Computed values

We ran r²SCAN on HoAgSe2 (space group I41/amd, #141) and found that its net moment is 0.98 μB/atom. We ran WC on Fe3Co3S8 (space group R-3m, #166) and found that its net moment is 0.23 μB/atom. We ran WC on MnCoPdNi (space group Pmm2, #25) (-2% biaxial strain in the (001) plane) and found that its net moment is 1.56 μB/atom. We ran optB86b-vdW on Mn2IrPd (space group P4/mmm, #123) and found that its net moment is 0.00 μB/atom. We ran GGA-PBE on CaMnPb (space group Imm2, #44) and found that its net moment is 0.00 μB/atom. We ran GGA-PBEsol on Fe6PtNi (space group P4/mmm, #123) and found that its net moment is 2.12 μB/atom. When ScVNb2O8 (space group C222, #21) (on the lattice of ScAlNb2O8) is calculated with GGA-PBEsol, the net moment is 0.14 μB/atom. We ran LDA on NiFe (space group R-3m, #166) and found that its net moment is 1.43 μB/atom. When NiFe (alloy, Fm-3m) is measured, the saturation moment per atom is 1.64 μB (magnetic induction). We ran optB86b-vdW on tetragonal perovskite PbVO3 (spins alternating (001) planes) and found that its net moment is 0.00 μB/atom. We ran LDA on TiFe2Co2Ni7 (space group P-4m2, #115) and found that its net moment is 0.86 μB/atom. When CaRu2ZrO6 (space group R32, #155) is calculated with GGA-PBEsol, the net moment is 0.18 μB/atom. When MnSnO3 (space group R3c) (-4.5% biaxial strain in the (0001) plane, other dimensions held) is calculated with GGA-PBEsol, the net moment is 0.00 μB/atom.